{"formula": "TaNbMo6", "sg": "P4/mmm", "case": "neutral Nb-on-Ta antisite, 32-atom cell, from the pure elements", "xc": "rev-vdW-DF2", "remark": "doubtful: it includes the strain energy of another functional's geometry", "formation enthalpy [eV]": 0.14}
{"formula": "In₅GaAs₂Sb₄(100)", "sg": "C2", "case": "13.4 Å thick film", "xc": "r²SCAN", "IP [eV]": 4.73}
{"formula": "YCuF₆", "sg": "R3̄", "case": "Cd_Cu, 1/4 substitution", "xc": "r²SCAN", "net spin magnetisation per cell [Bohr magnetons]": 7, "highest spin moment of any atom [Bohr magnetons]": 1.269}
{"formula": "Ga₅P₂Sb₃(010)", "sg": "Imm2", "case": "10.3 Å thick film", "experiment": "GaP0.40Sb0.60 (alloy, zinc blende, F-43m): band gap 1.04 eV (film, 300 K, spectroscopic ellipsometry)", "xc": "HSEsol", "calculated E_gap [eV]": 0.95}
{"formula": "Ni4In3Bi3", "sg": "Pm", "case": "Mn substituting for Ni (site 3 of 4), 12.5% Mn", "xc": "GGA-PBEsol", "a-axis lattice constant [Å]": 5.029, "b-axis length [Å]": 4.172, "cell length c [Å]": 9.685, "average distance from the dopant site to its 7 nearest neighbors [Å]": 2.775, "relative change in volume per atom [%]": 1.794}
{"formula": "YIr₂P₂", "sg": "P4/nmm", "xc": "GGA-PBEsol", "lowest ω_opt(Γ) (< 0 if imaginary) [cm^-1]": 68.60}
{"formula": "La₂Au₃", "sg": "I4/mmm", "xc": "HSE", "N(E) within ~0.4 eV of E_F [states/eV per atom]": 0.494}
{"formula": "FeCoPd₄", "sg": "P4/mmm", "xc": "r²SCAN", "volume per atom [Å3/atom]": 14.0}